DFT results

Calculations on AuNbTa<sub>4</sub> in Amm2 with HSEsol yield a volume of 17.3 Å³ per atom.
With EAM (force field), we obtain for Mo<sub>2</sub>Ta<sub>5</sub> in I4/mmm a volume of 17.3 Å³ per atom.
Calculations on SnRaLi<sub>2</sub>Se<sub>4</sub> in I-42m with GGA-PBEsol yield a volume of 27.3 Å³ per atom.
Calculations on Nb<sub>2</sub>Sr<sub>2</sub>BaO<sub>8</sub> in R3m with GGA-PBEsol yield a volume of 16.1 Å³ per atom.
When TaGe2 (P6422) is measured, the volume is 15.79 Å³/atom (diffraction). With HSE, we obtain for C40 tantalum digermanide a volume of 16.0 Å³ per atom.
With r²SCAN, we obtain for In<sub>2</sub>AgAuNi in P3m1 a volume of 19.0 Å³ per atom.
With GGA-PBEsol, we obtain for CsRbHOCl in Cm a volume of 25.8 Å³ per atom.
With GGA-PBEsol, we obtain for LiPtSn in F-43m a volume of 19.2 Å³ per atom.
With PET-OMAD-S+D3(BJ) (machine-learned potential), we obtain for Sr<sub>2</sub>SI<sub>2</sub> in C2/m a volume of 33.6 Å³ per atom.
With MACE-MPA-0 (machine-learned potential), we obtain for Al<sub>5</sub>Co<sub>4</sub>Ir in P4/mmm a volume of 12.0 Å³ per atom.
With r²SCAN, we obtain for MgZn2-type Cd<sub>2</sub>Yb a volume of 24.2 Å³ per atom.
With HSE, we obtain for K3InF4 in R3m a volume of 20.5 Å³ per atom.
Calculations on VHf in Pm-3m with GGA-PBEsol yield a volume of 17.4 Å³ per atom.
Calculations on ordered Nb<sub>2</sub>MoSi<sub>1.5</sub>Ge<sub>0.5</sub> in Amm2 with vdW-DF2 yield a volume of 16.6 Å³ per atom.
Calculations on Cu<sub>2</sub>PdNi<sub>5</sub>Pt<sub>4</sub> in I4mm with MACE-MPA-0 (machine-learned potential) yield a volume of 13.2 Å³ per atom.
Measurements on KNaLaNbO5 (P4/nmm) find a volume of 15.55 Å³/atom (diffraction). With r²SCAN+rVV10, we obtain for KNaLaNbO5 in P4/nmm a volume of 15.2 Å³ per atom.
Calculations on ordered Ba<sub>0.5</sub>Sr<sub>0.375</sub>Ca<sub>0.125</sub>Te in R-3m with PET-MAD-S 1.6 (machine-learned potential) yield a volume of 39.8 Å³ per atom.
With r²SCAN, we obtain for Sn<sub>4</sub>CdCu<sub>3</sub>La<sub>2</sub> in P-4m2 a volume of 22.6 Å³ per atom.
Calculations on V3Cr2Al2 in R-3m with GGA-PBEsol yield a volume of 13.0 Å³ per atom.
With HISS, we obtain for Ba2EuCu6Al3 in C2/m a volume of 22.7 Å³ per atom.
With GGA-PBEsol, we obtain for IrTiGe in P-6m2 a volume of 14.7 Å³ per atom.
Calculations on CoZnAg<sub>2</sub>TeO<sub>6</sub> in C2 with r²SCAN yield a volume of 13.9 Å³ per atom.
Calculations on BaZnIn3 in I4mm with GGA-PBEsol yield a volume of 26.4 Å³ per atom.
Calculations on Ni3AlAg2Cu9 in Cm with PET-OMat-S (machine-learned potential) yield a volume of 12.6 Å³ per atom.